## Ni<sub>3</sub>GaVSe<sub>8</sub> (space group R3m, No. 160)
r2SCAN results
electronic density of states near the Fermi level (within about 0.4 eV): 0.524 states/eV per atom

## NbNO<sub>2</sub>F<sub>6</sub> (space group C2/m, No. 12)
r2SCAN+D3(BJ) results
remark: doubtful
lattice parameter along the a axis: 8.866 Å
b lattice parameter: 5.983 Å
cell parameter along the c axis: 4.979 Å
average distance from each atom to its closest neighbor: 1.673 Å
d<sub>max</sub> from F to its first coordination shell: 1.911 Å

## Co<sub>5</sub>Pd<sub>4</sub>Ni (space group P3m1, No. 156), uniaxially strained by -1% along [1-100]
r2SCAN results
total magnetic moment per atom: 1.2 μB per atom

## Ag<sub>2</sub>Mn<sub>2</sub>TiSe<sub>6</sub> (space group P-31m, No. 162)
r2SCAN results
electronic density of states near the Fermi level (within about 0.4 eV): 0.381 states/eV per atom
degree of spin polarisation around E<sub>F</sub>: 87.17 %
maximum spin magnetic moment on a single atom: 3.798 μB

## NiMo5 (space group Cmmm)
PBEsol results
bulk modulus B<sub>0</sub>: 259 GPa

## GeV<sub>2</sub>C<sub>2</sub>Sn (space group I-4m2, No. 119)
PET-OMat-S (machine-learned potential) results
remark: without LO-TO splitting
maximum zone-center phonon frequency (no LO-TO splitting): 601 1/cm

## LaLuAsBi (space group R3m)
PET-OMAD-S (machine-learned potential) results
cell volume per atom: 29 A^3/atom

## Pb2NbIrO6 (space group Fm-3m), on the lattice of Ba2NbIrO6
HSE06 results
electron effective mass: 0.29 m0

## Hf<sub>2</sub>Sn<sub>3</sub>S<sub>2</sub>Se<sub>8</sub> (space group P3m1, No. 156)
HSE06+D3 results
calculated direct band gap: 1.671 eV

## RaMgSbH (space group P3m1)
r2SCAN results
electron effective mass: 0.29 m0

## GeSiC (space group I-4m2, No. 119)
HLE17 results
calculated direct band gap: 0.418 eV

## Cr<sub>2</sub>NiB<sub>2</sub> (space group Immm, No. 71)
r2SCAN+rVV10 results
electronic density of states near the Fermi level (within about 0.2 eV): 0.533 states/eV per atom

## Ca<sub>6</sub>Si<sub>2</sub>NF (space group Fm-3m, No. 225)
PBEsol results
longitudinal sound velocity v<sub>l</sub> (polycrystalline): 6.671 km s⁻¹
speed of sound (shear waves, polycrystal): 4.193 km s⁻¹
Debye temperature from elastic wave velocities: 497.5 K

## orthorhombic lead(II) oxide, under 3 GPa pressure
LDA results
hole effective mass (harmonic mean over directions): 1.890 m0

## IGZO (space group R3m, No. 160), under biaxial strain of -3% in the (11-20) plane
DSH results
calculated direct band gap: 4.266 eV
measured: unstrained InGaZnO4 (R-3m): band gap = 3.5 eV (single crystal)

## Tl<sub>2</sub>NaSmCl<sub>6</sub> (space group Fm-3m, No. 225)
SCAN+rVV10 results
heat of formation: -1.8 eV per atom

## MgAl2B6 (space group P6/mmm)
PBEsol results
calculated electronic band gap: 0.0 eV

## C<sub>4</sub>H<sub>12</sub>F<sub>4</sub>O<sub>2</sub>Te<sub>2</sub>Sn<sub>2</sub> (space group P-1, No. 2)
rVV10 results
electron effective mass: 0.96 m0

## NbRuGe (space group P-6m2, No. 187)
WC results
electronic density of states near the Fermi level (within about 0.2 eV): 0.510 states/eV per atom
mean Fermi velocity ⟨v<sub>F</sub>⟩: 5.573 10⁵ m/s
Hill-averaged shear modulus G<sub>H</sub>: 90.18 GPa
E<sub>VRH</sub>: 238.5 GPa
elastic constant C<sub>11</sub>: 401.2 GPa
elastic constant C<sub>12</sub>: 223.2 GPa

## C<sub>5</sub>H<sub>10</sub>CdN<sub>4</sub>O<sub>4</sub>S<sub>2</sub> (space group P2<sub>1</sub>2<sub>1</sub>2<sub>1</sub>, No. 19)
CHGNet 0.3.0+D3(BJ) (machine-learned potential) results
remark: without LO-TO splitting
maximum zone-center phonon frequency (no LO-TO splitting): 3337 1/cm

## Co<sub>3</sub>PdNi<sub>4</sub> (space group C2/m, No. 12)
PBEsol+DMFT results
max. long-lived d moment (PM state): 1.298 μB
largest instantaneous d-shell magnetic moment: 1.763 μB
mass enhancement factor: 2.766

## hexagonal chromium disilicide, uniaxially strained by -2% along [11-20]
SCAN+rVV10 results
cell volume per atom: 11 A^3/atom
measured: unstrained CrSi2 (P6422): volume = 12.02 Å³/atom (diffraction)

## Cr<sub>3</sub>Co<sub>4</sub>Sn<sub>2</sub> (space group P-3m1, No. 164)
HSE06 results
remark: not the ground state
calculated electronic band gap: 0.0 eV

## SnH<sub>3</sub>BCl<sub>5</sub>NSi (space group P2<sub>1</sub>/m, No. 11)
rVV10 results
heat of formation: -0.7 eV per atom